Calculated properties

r2SCAN+rVV10 gives C9H9NO3 (P-1) a volume of 9 Å³/atom. Experiment gives it a volume of 9.24 Å³/atom (100 K, diffraction).
DFT (r2SCAN) predicts that hexagonal Zr4PN3 (#194) has a volume of 14 Å³/atom.
DFT (r2SCAN) gives tetragonal GaAu5Ca (#119) a volume of 19 Å³/atom.
r2SCAN+U gives monoclinic WCrSr2O6 (#14) a volume of 12 Å³/atom.